Task: estimate the PBEsol result for γ-Ge3N4 (Fd-3m).
Answer: empirically estimated Vickers hardness 25.40 GPa, longitudinal acoustic velocity (polycrystalline average) 8.388 km s⁻¹, aggregate shear-wave velocity VS 5.076 km s⁻¹ and Debye temperature (elastic) 776.5 K
When it is measured, the Vickers hardness is 28 GPa (load 1 N).

Task: estimate the GW (G0W0@PBE) result for Al₃BN₄ (P3m1, trigonal).
Answer: computed minimum direct energy gap 6.204 eV

Q: What does PW91 give for Mn₂ZnAl (P4/mmm, tetragonal)?
A: The near-Fermi-level density of states (DOS, window half-width ≈ 0.2 eV) is 0.687 states/eV per atom, the average vF is 3.777 10⁵ m/s, the spin polarisation of the electronic states near the Fermi level is -46.42 % and the maximum site-projected spin moment is 2.524 Bohr magnetons.

Q: What does PET-OMat-S (machine-learned potential) give for YAg₂B₂C (I4/mmm, tetragonal)?
A: The lowest zone-center optical phonon frequency (negative if imaginary) is 28.84 1/cm.

Q: What does PBE+D3(BJ) give for ordered AlP₀.₈As₀.₂ (Imm2, orthorhombic) (ε_[100] = -2%, uniaxial)?
A: The effective mass of electrons is 0.33 m0.

Task: estimate the PET-MAD-S 1.6 (machine-learned potential) result for Ni₂AgSn (Fm3̄m, cubic) (ε_[111] = -1.5%, uniaxial).
Answer: volume 14.4 Å³/atom

Q: What does PBE+D3(BJ) give for V₂SSe₂ (P3̄m1, trigonal) (at 3 GPa)?
A: The volumetric strain is -22.41 %.

Q: What does PBEsol give for ordered Ge₀.₅Si₀.₅O₂ (Cmmm, orthorhombic) (in the unit cell of SnSiO₄) (remark: doubtful)?
A: The average electronic part of the relative permittivity is 4.661.

Q: What does LAK give for AuAg (P6̄m2, hexagonal)?
A: The average vF is 13.62 10⁵ m/s.

Task: estimate the PBE result for Cu₂AuBi (F4̄3m, cubic).
Answer: volume 18.5 Å³/atom

Task: estimate the PBE result for GeSc2Se2Te2 (Imm2).
Answer: theoretical density 5.109 g cm⁻³, ⟨dNN⟩ 2.724 Å, cell parameter a 5.701 Å, unit cell dimension b 5.782 Å, unit cell dimension c 11.35 Å and mean distance between the Sc site and its first-shell neighbors 2.823 Å

Q: What does r2SCAN give for ScInBi₂O₆ (R3, rhombohedral)?
A: The computed band gap is 3.38 eV.

Task: estimate the PBE+D3 result for AgBiF₄ (R3̄m, rhombohedral).
Answer: elastic modulus C33 80.74 GPa, elastic modulus C44 20.36 GPa, Poisson's ratio (Hill) 0.337, longitudinal acoustic velocity (polycrystalline average) 3.852 km s⁻¹, aggregate shear-wave velocity VS 1.908 km s⁻¹ and Debye temperature (elastic) 251.8 K

Task: estimate the LDA result for ordered Zn₀.₅Hg₀.₅S (R3̄m, rhombohedral).
Answer: enthalpy of formation -0.38 eV atom⁻¹

Q: What does r2SCAN give for GeZrN₂ (P6̄m2, hexagonal)?
A: The computed band gap is 0.00 eV.

Task: estimate the PBE result for NbVSiGe (Pmmm, orthorhombic).
Answer: near-Fermi-level density of states (DOS, window half-width ≈ 0.2 eV) 0.654 states/eV per atom and average vF 4.863 10⁵ m/s